DFT results

Formula	Symmetry	Case	Theory	Result	experimental value
Yb2Si5N8	Pmn2_1	-	r²SCAN	average volume per atom 11.8 Å³/atom	-
CsScPt3	P-3m1	-	r2SCAN+rVV10	enthalpy of formation -0.80 eV/atom	-
Cu2HfCl6	R-3	-	HSE06+D3	average volume per atom 22.4 Å³/atom	-
Sr3(AsO4)2	R-3m	-	r²SCAN	average volume per atom 13.9 Å³/atom	-
Pd4S	I4/mmm	-	r²SCAN	calculated energy gap 0.00 eV	-
Cs2ZnHfS4	C2/c	-	r2SCAN+rVV10	magnetic moment per atom 0.00 Bohr magnetons per atom	-
K3Cu3W2S7	P2_1	neutral missing copper atom (v_{Cu}), Cu-rich	r²SCAN	formation energy 1.21 eV	-
Bi20Se3	R-3m	(01-18) slab	r2SCAN+D4	surface formation energy 0.45 J/m^2	-
oP10-CrB4	-	-	r²SCAN	D_calc 4.34 g cm⁻³; energy relative to the most stable decomposition products -61 meV per atom; cohesive energy of the solid 5.92 eV/atom; density of states at the Fermi energy 0.07 per eV per atom	density 4.25 g/cm³ (theoretical density)
pyrite-type GeO2	-	-	HSE	average volume per atom 8.6 Å³/atom	GeO2 (P42/mnm): volume 9.22 Å³/atom (diffraction)
Zn4InAl5S12	P1	-	HSE	enthalpy of formation -1.07 eV/atom	-
Zr3Si3TeSe2	Cmm2	-	r2SCAN+rVV10	D_calc 5.93 g cm⁻³; energy relative to the most stable decomposition products 11 meV per atom; cohesive energy of the solid 5.58 eV/atom; density of states at the Fermi energy 0.12 per eV per atom	-